DFT-PBEsol predicts that Al2ScYN4 [P1, No. 1] has a volume of 10.8 Å³/atom.
PET-OMAD-S (machine-learned potential) predicts that zinc-blende cadmium(II) telluride [F-43m, No. 216] has a volume of 34.3 Å³/atom. When it is measured, the volume is 34.01 Å³/atom (diffraction).